First-principles data

Calculations on tetragonal Sr2CuWO6 (I4/m) with CHGNet 0.3.0 (machine-learned potential) yield an average volume per atom of 13.0 A^3/atom. Experiment gives it a volume of 12.40 Å³/atom (diffraction).

With r2SCAN, we obtain for monoclinic PdCoNiAuIn6 (Pm) (+1.5% (001) biaxial strain) an average volume per atom of 19.6 A^3/atom.

Calculations on WCo5 (Amm2) with PBEsol yield an average volume per atom of 11.1 A^3/atom.

Calculations on rhombohedral SrScS2 (R-3m) with HSE06 yield an average volume per atom of 21.5 A^3/atom.